compound & symmetry & system & functional & calculated band gap [eV] & experiment \\
\hline
orthorhombic CdCoF$_{4}$ & Cmmm & spins alternating (001) planes & PBEsol+U & 2.4 & - \\
monoclinic zirconia & - & - & PBE & 3.7 & band gap = 5.5 eV \\
orthorhombic HfTi$_{3}$O$_{8}$ & Immm & +2% uniaxial strain along [010] & GFN1-xTB (tight binding) & 1.5 & - \\
hexagonal HgS (mercury sulfide) & P6$_{3}$mc & started as P63mc (form 2) & HSE06 & 0.4 & HgS (P3221): band gap = 2.0 eV \\